First-principles data

Within r2SCAN+U, Rh2MoO6 [P42/mnm] is found to have a maximum on-site magnetic moment of 0.68 μB, a μ_0M_s of 0.00 T and a Fermi-level spin polarization magnitude of 67 %. Within r2SCANh, α-LiGaO2 is found to have a calculated minimum direct energy gap of 6.10 eV, a crystallographic density Dx of 5.18 g/cm3 and an energy relative to competing phases of 38 meV atom⁻¹. Experiment gives LiGaO2 (Pna21) a band gap of 5.6 eV (powder, optical band gap). Experiment gives LiGaO2 (orthorhombic, class 2mm, Pna21) a density of 4.19 g/cm³. monoclinic yttrium gallium ruthenium oxide (Y2GaRuO6) [P2_1/c] (double counting: following, bands: r2scan, kelvin: 600, wavelength: 633) was studied in r2SCAN+DMFT at 600 K with a U on the anions, paramagnetic, at long wavelengths, where its DMFT refractive index n in the long-wavelength limit equals 2.00. Within r2SCAN, rhombohedral scandium carbide (ScC) [R-3c] is found to have an average volume per atom of 12.9 Å3/atom. Y4C3 [I-43d] was studied in r2SCAN, where its bulk modulus B0 equals 81 GPa. rhombohedral sodium platinum phosphide (Na2Pt3P) [R-3m] was studied in anisotropic Eliashberg theory in r2SCAN, where its anisotropic Migdal–Eliashberg critical temperature Tc calculated with r²SCAN equals 0.9 K. Within HSE06+D3, orthorhombic niobium technetium sulfide (NbTcS4) [Pmma] is found to have a calculated minimum direct energy gap of 1.76 eV, a crystallographic density Dx of 5.18 g/cm3 and an energy relative to competing phases of -82 meV atom⁻¹. orthorhombic platinum tin sulfide (PtSnS) [Pca2_1] was studied in r2SCAN+rVV10, where its crystallographic density Dx equals 9.94 g/cm3, its energy relative to competing phases equals -114 meV atom⁻¹ and its E_coh per atom equals 4.90 eV per atom. Measurements on PtSnS (orthorhombic) find a density of 10.06 g/cm³ (X-ray density). Within r2SCAN, cubic dysprosium arsenide (DyAs) [Fm-3m] is found to have a ρph(300 K) along the best-conducting direction (r2SCAN) of 29.66 uOhm cm, a r2SCAN electrical resistivity anisotropy ratio (max/min) of 1.00, a phonon contribution to the resistivity at 77 K (Ziman formula, r2SCAN meta-GGA) of 4.13 uOhm cm, a phonon-limited (1/ρ)(dρ/dT) at T = 300 K from r2SCAN of 0.365 % per K, a Drude relaxation time at 300 K (r2SCAN) of 40.3 fs and a r2SCAN plasma frequency of 2.02 eV. monoclinic zinc arsenide (ZnAs) [P2_1/c] (temperature: 300, bands: hse06, carriers: electrons, doping: 19) was studied in AMSET without the carriers' screening of phonons (r2SCAN's bands fitted to HSE06's, with spin-orbit coupling), where its AMSET-predicted Seebeck coefficient α at 300 K for 10¹⁹ cm⁻³ electron doping equals -106 μV/K, its maximum n-type power factor at 300 K (AMSET) equals 13.7 μW/(cm K²), its maximum n-type power factor along the best axis at 300 K (AMSET) equals 14.5 μW/(cm K²), its AMSET peak σS² along the most favourable axis divided by σS² along the least favourable axis at equal n-type doping and 300 K equals 1.2 and its ZT at optimal n-type doping (T = 300 K, assumed κL) equals 0.30. cubic Hf4CN3 [Pm-3m] was studied in r2SCAN, where its average volume per atom equals 11.8 Å3/atom. Ti3Ru3AsP2 [P-62m] (spin-orbit: if heavy) was studied in linear response in r2SCAN, where its electron-phonon coupling parameter λel-ph equals 0.99. Within PBEsol, tetragonal Mo-Zn-Al compound MoZn2Al [I4/mmm] is found to have a magnetization M of 0.00 μB/atom. monoclinic FeTi2SbO8 [C2/m] was studied in PBEsol+U, on the structure from r2SCAN+U, where its high-frequency dielectric constant equals 6.78. Ag2Mg2Fe(AsO4)3 [C2/c] was studied in r2SCAN+U, where its formation energy equals -1.71 eV per atom. Within r2SCAN, tetragonal scandium manganese germanide (ScMn2Ge2) [I4/mmm] is found to have a magnetization M of 0.00 μB/atom. rhombohedral barium lutetium yttrium oxide (Ba3Lu2Y2O9) [R3] was studied in r2SCAN, where its average volume per atom equals 16.6 Å3/atom. tetragonal titanium molybdenum silicide (TiMoSi4) [P4/mmm] was studied in PBEsol, where its average volume per atom equals 13.6 Å3/atom. tetragonal neodymium nickel silicide (NdNi2Si2) [I4/mmm] was studied in PBEsol (remark: 4f moments left out), where its magnetization M equals 0.00 μB/atom. HgV2O6 [Pbca] was studied in r2SCAN+D4, where its highest AO figure of merit for longitudinal acoustic waves equals 18.76 10⁻¹⁵ s³/kg, its highest value of the Brillouin figure n⁷p²/(ρv) equals 704.9 10⁻⁹ m² s/kg, its dn_avg/dP equals 11.22 10⁻³ per GPa and its maximum stress-optic constant C equals 17.2 per TPa. Within HSE06, of the electrons alone, at long wavelengths, tetragonal lithium lutetium oxide (LiLuO2) [I4_1/amd] is found to have a birefringence of 0.015 and an optical index n of 1.854. The (10-17) surface plane of rhombohedral Sc-Zr-Os compound ScZr4Os5 [R-3m] was studied in r2SCAN, where its specific surface energy equals 2.82 J/m2. Within PBEsol, with the gap widened to HSE06's, tetragonal Li2BaSiSe4 [I-42m] (carriers: holes) is found to have an ion-clamped dielectric constant (Eg increased to the HSE06 value) of 4.9 and an ε_static (Eg widened to the HSE06 value) of 9.1. Within r2SCAN+rVV10, the (21-31) surface of CsTaBr6 [R-3] is found to have a specific surface energy of 0.18 J/m2.